First-principles data

Measurements on CaTi2O4 (Cmcm) find a volume of 10.87 Å³/atom (diffraction). According to r2SCAN+U, CaTi2O4 (Pnma, No. 62) has a volume per atom of 11.1 Å³/atom.
At the r2SCAN level, Cr2Si (Pnma, No. 62) shows a volume per atom of 13.3 Å³/atom.
According to r2SCAN+rVV10, Hf3P4 (R-3m, No. 166) has a volume per atom of 19.2 Å³/atom.
At the r2SCAN+U+rVV10 level, Bi2Co2O5 (Pca2_1, No. 29) shows a volume per atom of 15.1 Å³/atom.
According to r2SCAN+rVV10, Ag3PtSbTe4 (P2_1, No. 4) has a volume per atom of 24.8 Å³/atom.
According to r2SCAN+U, NiCoV2O7 (Cc, No. 9) has a volume per atom of 13.4 Å³/atom.
At the r2SCAN level, Zr3Co3Ge2As (P-62m, No. 189) shows a volume per atom of 15.6 Å³/atom.
According to r2SCAN, Cu2NbO4F (P2_1/c, No. 14) has a volume per atom of 11.8 Å³/atom.
According to r2SCAN, Y2PdAs2 (P6_3/mmc, No. 194) has a volume per atom of 22.1 Å³/atom.
According to PBEsol, Co3Cu5 (R-3m) has a volume per atom of 10.9 Å³/atom.
At the r2SCAN level, Ca3Sc (I-43m, No. 217) shows a volume per atom of 37.8 Å³/atom.
According to r2SCAN, Y5C3P (Pbam, No. 55) has a volume per atom of 19.4 Å³/atom.
At the r2SCAN level, BaGaGe (P3m1, No. 156) shows a volume per atom of 27.9 Å³/atom.
According to r2SCAN+U, Fe11Ti4O20 (C2/c, No. 15) has a volume per atom of 11.1 Å³/atom.
According to r2SCAN+U, La2MgNiO5 (P2_1/m, No. 11) has a volume per atom of 13.6 Å³/atom.
At the r2SCAN+rVV10 level, PtV2Te3 (R-3m, No. 166) shows a volume per atom of 22.8 Å³/atom.
At the r2SCAN+rVV10 level, Ba2SrPb2Sn4 (Cmmm, No. 65) shows a volume per atom of 31.6 Å³/atom.
At the r2SCAN level, zinc-blende GeC (F-43m, No. 216) shows a volume per atom of 11.9 Å³/atom.
At the r2SCAN level, Zr3Be4Si2 (P-62m, No. 189) shows a volume per atom of 14.2 Å³/atom.
At the r2SCAN+rVV10 level, CsTlCrGeBr6 (F-43m) shows a volume per atom of 30.5 Å³/atom.
At the r2SCAN level, HfNi2N (P2_1/c, No. 14) shows a volume per atom of 11.3 Å³/atom.
According to r2SCAN+rVV10, WSb2F (Pmmn, No. 59) has a volume per atom of 22.1 Å³/atom.
At the r2SCAN level, Sr2Pd6Cu (R-3m, No. 166) shows a volume per atom of 18.8 Å³/atom.
At the r2SCAN level, Ti4Mn3Al (P4/mmm, No. 123) shows a volume per atom of 14.2 Å³/atom.